Crystal  Space group  System  Functional  Remark  Calculated band gap [eV]  experiment
In2Al3N3P2  R3m, no. 160  uniaxial strain ∥ [0001]: +1.5%  GGA-PBEsol  -  0.00  -
C7H7Cl2CuN7  P-1, no. 2  P = 3 GPa  DD-r2SCANH  -  3.87  -
SbAs3Te6  P2_1/m, no. 11  -  r²SCAN  -  0.46  -
CsClF6  R-3  -  MVS  -  4.05  -
kesterite Cu2CdGeSe4  I-4  -  HSE  -  1.02  Cu2CdGeSe4 (α, stannite type, I-42m): band gap = 1.29 eV
cesium rhodium fluoride (Cs3RhF6)  Fm-3m, no. 225  -  DD-RSH-CAM  -  9.01  -
NiTiSb2O8  Cmmm, no. 65  -  HSE  -  3.09  -
NdIrP  I41md  -  GGA-PBEsol  -  0.00  -
W3S2Se4  P3m1, no. 156  -  HSE06+D3  -  1.23  -
C7H8N4S  P2_1, no. 4  -1% (001) biaxial strain  RS-DDH  -  4.88  -
scandium cobalt carbide (ScCoC2)  Amm2, no. 38  -  WC  -  0.00  -
In2AlBN4  Pm, no. 6  -  LDA  -  0.98  -
CdZn4S2Se3  R3m, no. 160  -2.4% (0001) biaxial strain  r²SCAN  -  1.74  -
Sr2AgCuS2F2  P-4m2, no. 115  -  rSCAN  -  1.62  -
lanthanum nickel oxide (LaNiO3)  R-3c, no. 167  -  LDA  -  0.00  band gap = 0 eV (a metal, no gap)
C20H28Se4  P-1  -  TM  -  1.13  -
NaSbO2  C2/c  -  TASK  -  2.24  -
Ag2CuNTe4  I-4, no. 82  -  GGA-PBEsol  -  0.00  -
lead diphosphate (Pb2P2O7)  C2/m, no. 12  -  LC-ωPBE  -  9.38  -
yttrium hexaboride (YB6)  Pm-3m, no. 221  -  sX-LDA  -  0.00  -
lead tin mercury sulfide (Pb2SnHg2S5)  R3m, no. 160  -  N12  doubtful: the gap is so narrow that the bands may be crossed or inverted  0.13  -
Co7Ni2Cu intermetallic  P3m1, no. 156  P = 4 GPa  r²SCAN  -  0.00  -
hcp Cu  P63/mmc  -  BEEF-vdW  -  0.00  Cu (phase not stated): band gap = 0 eV (a metal, no gap)
rhodium silver germanide (Rh2AgGe)  P4/mmm, no. 123  ordered, space group P4/mmm, 33% unlike pairs  HISS+SOC  -  0.00  -